compound  space group  system  measured  theory  remark  result
α-Si3N4  P31c  -  formation enthalpy = -828.7 kJ/mol (powder, 298.15 K, fluorine combustion calorimetry)  PBEsol  -  formation energy -1.2 eV per atom
Zn8Hf3Sc  No. 156  neutral C_i, relative to the pure elements, supercell of 36 atoms  -  N12  doubtful: it includes the strain energy of another functional's geometry  formation energy 1.1 eV
NiY5Se4  No. 87  (001) surface, t_film = 11.4 Å  -  r2SCAN+rVV10  -  surface energy 0.8 J/m²
NiCo2La6  No. 162  -  -  PBEsol  without LO-TO splitting  highest zone-center phonon 162 cm⁻¹